Computed values

Crystal; Space group; Case; Theory; Remark; Formation energy [eV/atom]; experiment
Cr1 O4 Re1; #215; -; optB88-vdW; doubtful: it includes the strain energy of another functional's geometry; -1.68; -
4H-tin disulfide; -; -; SCAN; doubtful: it includes the strain energy of another functional's geometry; -0.46; SnS2 (P-3m1): formation enthalpy -154 kJ/mol (298 K)
As1 Ga6 N3 P2; #156; -; PBEsol+D3(BJ); doubtful: it includes the strain energy of another functional's geometry; -0.18; -
ordered PdSi₀.₅Ge₀.₅; #4; -; PET-OMat-S (machine-learned potential); -; -0.37; -
Ga6P3SbAs2; Pm; -; MACE-MPA-0 (machine-learned potential); -; -0.33; -
Si3 Ti1 V4; #140; -; PET-OMAD-S (machine-learned potential); -; -0.63; -
Ga4Al4Si3GeO20; P1; -; MACE-MPA-0 (machine-learned potential); -; -2.62; -
ordered InAs₀.₅Sb₀.₅; #31; -; DFT (PBE); -; -0.17; -
Hg1 Na2 O2; #139; -; DFT (PBEsol); doubtful: it includes the strain energy of another functional's geometry; -1.09; -
ordered Na₁.₅Li₀.₅SbNbO₆; #146; -; PBE+rVV10L; doubtful: it includes the strain energy of another functional's geometry; -2.12; -
SnZnSe2; R3m; sheet, 1 layer; DFT-LDA; doubtful: it includes the strain energy of another functional's geometry; -0.26; -
Hg1 Se1 Sn3 Te3; #38; -; DFT-LDA; -; -0.30; -
Au3 Co1; #221; -; DFT (PBEsol); not the ground state; 0.25; -
Ca5 La3 Sr6; #6; -; WC; -; 0.08; -
Br2 Cl1 P1 Sc2; #47; -; PBE+rVV10L; doubtful: it includes the strain energy of another functional's geometry; -1.47; -
RuNiGe2; Pmn21; -; DFT (r2SCAN); -; -0.30; -
ordered Ga₀.₄Al₀.₆As; #8; -; DFT (r2SCAN); -; -0.56; -
Pd1 Pt1 Si4; #166; -; DFT (PBE); -; -0.12; -
ordered In₀.₅Ga₀.₅P; #31; -; revTPSS; doubtful: it includes the strain energy of another functional's geometry; -0.23; -
CdSb; Pbca; -; TPSS; doubtful: it includes the strain energy of another functional's geometry; 0.00; formation enthalpy -15.1 kJ/mol (298 K)
manganese pyrovanadate; #12; -; DFT (r2SCAN); doubtful: it includes the strain energy of another functional's geometry; -2.42; -
C3 Si20 Sn1; #156; -; DFT (PBE); -; 0.22; -
ordered Hg₀.₆Zn₀.₄Te; #44; -; DFT (r2SCAN); -; -0.33; -
β-SrSi2; I41/amd; -; DFT (r2SCAN); -; -0.41; formation enthalpy -120.9 kJ/mol (298 K, Knudsen effusion mass spectrometry and weight loss)
Ag1 Au2 Pt3; #5; -; MACE-MPA-0 (machine-learned potential); -; 0.04; -
orthorhombic palladium monosilicide; -; -; rev-vdW-DF2; doubtful: it includes the strain energy of another functional's geometry; -0.48; formation enthalpy -57.7 kJ/mol (298 K)
Al1 In1 Te3; #148; -; PET-MAD-S 1.6 (machine-learned potential); -; -0.39; -
HgSO4; Pmn21; sheet, 1 layer; PBE+D3(BJ); -; -0.98; -
C1 N4 Zr5; #166; -; DFT (PBEsol); -; -1.78; -
Pb1 Zn1; #221; -; WC; -; 0.25; -
Cu2AgTeS3Cl; Cm; -; DFT (PBE); -; -0.22; -
Ga3 In2 N6 Y1; #157; -; PET-OMAD-S (machine-learned potential); -; -0.48; -